According to HSE06 hybrid DFT, BaHIO in P63mc (at p = 1.5 GPa) has a calculated band gap of 5.09 eV.
According to PBE0, CsBrCl2 in R-3m has a calculated band gap of 4.56 eV.
According to revM11, CdF6Pt in R-3 has a calculated band gap of 10.54 eV.
According to HSE06 hybrid DFT, TlAsF6 in R-3 (+3% biaxial strain in the (11-20) plane) has a calculated band gap of 6.33 eV.
At the PBEsol+D3(BJ) level, Ag3S2SbSe2 in C2 (remark: doubtful: the gap is so narrow that the bands may be crossed or inverted) shows a calculated band gap of 0.03 eV.
According to HSE06 hybrid DFT, AsMgScY2 in P4/mmm has a calculated band gap of 0.00 eV.
At the HSE06 hybrid DFT level, CaGa3LiRu in R3m (biaxially strained by +1.5% in the (0001) plane, cell otherwise fixed) shows a calculated band gap of 0.00 eV.
At the DD-r2SCANH level, ordered BeSe0.75S0.25 in Amm2 shows a calculated band gap of 4.29 eV.
In experiments on unstrained NbRh (L1_0, P4/mmm), the band gap is 0 eV (a metal, no gap). At the HSE06 hybrid DFT level, NbRh in P4/mmm (+1.2% shear strain between [100] and [001]) shows a calculated band gap of 0.00 eV.
According to WC, TiCo2Pt in P4/mmm (-0.75% biaxial strain in the (001) plane) has a calculated band gap of 0.00 eV.
According to DFT (PBEsol), Mo2NbSi6 in C222 ((001)-plane biaxial strain: +2%) has a calculated band gap of 0.00 eV.
At the HSE06+D3(BJ) level, ordered InSe0.25S0.75 in Cm shows a calculated band gap of 1.49 eV.
According to DFT (PBEsol), Pb4Se2STe in Cm (+2% uniaxial strain along [001], other dimensions held) has a calculated band gap of 0.28 eV.
According to HSE06 hybrid DFT, CdMg2S2Se in Cmc21 has a calculated band gap of 3.41 eV.
At the DFT-LDA level, HgMoRu in I4mm shows a calculated band gap of 0.00 eV.
At the HSE06 hybrid DFT level, Ba4ISbTe2 in I4/mmm (lattice fixed to that of Ba4SbTe2Br) shows a calculated band gap of 1.12 eV.
According to HSE06 hybrid DFT, Hf3MoRu2 in P4/mmm has a calculated band gap of 0.00 eV.
At the r2SCAN meta-GGA level, HfTaCoNi in Amm2 shows a calculated band gap of 0.00 eV.
At the DFT (PBEsol) level, AsKNa2 in Fm-3m (lattice fixed to that of KNa2Sb) (remark: doubtful: the gap is so narrow that the bands may be crossed or inverted) shows a calculated band gap of 0.06 eV.
According to PBEsol+D3, Ga2SnTe in I-42d (remark: doubtful: the gap is so narrow that the bands may be crossed or inverted) has a calculated band gap of 0.08 eV.
According to HSE06 hybrid DFT, In5As4Sb in I-4m2 has a calculated band gap of 0.20 eV.
At the DD-RSH-CAM level, magnesium hafnate (MgHfO3) in R3c shows a calculated band gap of 8.42 eV.
According to DD-RSH-CAM, C2N2Se2Sr in C2/c has a calculated band gap of 5.75 eV.
According to DD-r2SCANH+SOC, ordered Rb0.5K0.5CaSb in P4mm has a calculated band gap of 2.72 eV.
In the lab, ZnSnO3 (R-3) shows a band gap of 3.7 eV (powder, optical absorption). According to evGW@r2SCAN, ilmenite-type zinc metastannate has a calculated band gap of 4.04 eV.
Measurements on SiC (P63mc) find a band gap of 3.0 eV (6H, 300 K). At the HSE06 hybrid DFT level, moissanite-6H (silicon carbide) shows a calculated band gap of 2.94 eV.
At the HSEsol level, ordered Cd0.125Zn0.875Se0.25Te0.75 in Pmm2 shows a calculated band gap of 1.77 eV.
According to r2SCAN meta-GGA, AgCaCoH6 in F-43m has a calculated band gap of 2.38 eV.
According to r2SCAN+D3(BJ), InS3Sb in Cmc21 (-2.4% strain applied along the [010] axis) has a calculated band gap of 0.76 eV.
When unstrained HfO2 (phase not stated) is measured, the band gap is 6.0 eV. According to evGW0@r2SCAN, cotunnite HfO2 in Pnma (+2.4% biaxial strain in the (001) plane, other dimensions held) has a calculated band gap of 4.99 eV.
At the mBJ level, Al2InNP2 in I-4m2 (-4.5% strain applied along the [001] axis) shows a calculated band gap of 1.44 eV.
When unstrained CuO2Y (phase not stated) is measured, the optical gap is 3.5 eV. According to HSE06 hybrid DFT, 2H-CuO2Y ((0001)-plane biaxial strain: -0.5%) has a calculated band gap of 3.96 eV.